DFT results

DFT-PBEsol run on ordered WGe0.5Si1.5 (Amm2), -1.5% biaxial strain in the (001) plane finished: volume per atom = 13.4 Å³ per atom
DFT-PBE run on Cs2O (R-3m), -1% biaxial strain in the (0001) plane finished: volume per atom = 38.7 Å³ per atom; vs measured: unstrained Cs2O (R-3m): volume 33.10 Å³/atom (diffraction)
optB86b-vdW run on galena (PbS) (Fm-3m), +0.75% biaxial strain in the (001) plane finished: volume per atom = 26.7 Å³ per atom; vs measured: unstrained PbS (Fm-3m): volume 25.98 Å³/atom (200 K, diffraction)
DFT-r2SCAN run on γ-Ba4Ta2O9 (P63/m), +1.2% biaxial strain in the (0001) plane finished: volume per atom = 17.9 Å³ per atom; vs measured: unstrained Ba4Ta2O9 (P63/m): volume 17.83 Å³/atom (diffraction)
rSCAN run on ordered Ge0.25Si0.75 (P3m1) finished: volume per atom = 20.7 Å³ per atom
PET-OMat-S (machine-learned potential) run on ZrN (P63/mmc), +2.25% biaxial strain in the (10-10) plane finished: volume per atom = 12.5 Å³ per atom; vs measured: unstrained ZrN (Fm-3m): volume 11.99 Å³/atom (diffraction)
SevenNet-0+D3(BJ) (machine-learned potential) run on InAlO3 (P63/mmc), at 1.5 GPa finished: volume per atom = 11.0 Å³ per atom
PBEsol+D3 run on Ga5PSb4 (Imm2) finished: volume per atom = 26.7 Å³ per atom
PET-OMat-S (machine-learned potential) run on AuNiSn2 (P3m1) finished: volume per atom = 20.2 Å³ per atom
DFT (LDA) run on CaZn2P2 (P-3m1), -2% biaxial strain in the (0001) plane finished: volume per atom = 17.5 Å³ per atom; vs measured: unstrained CaZn2P2 (P-3m1): volume 19.31 Å³/atom (diffraction)
GFN1-xTB (tight binding) run on 2H-InAs, -1% biaxial strain in the (0001) plane finished: volume per atom = 27.8 Å³ per atom; vs measured: unstrained InAs (F-43m): volume 27.79 Å³/atom (diffraction)
SevenNet-l3i5 (machine-learned potential) run on Hg2Zn2SSe3 (Pm) finished: volume per atom = 26.2 Å³ per atom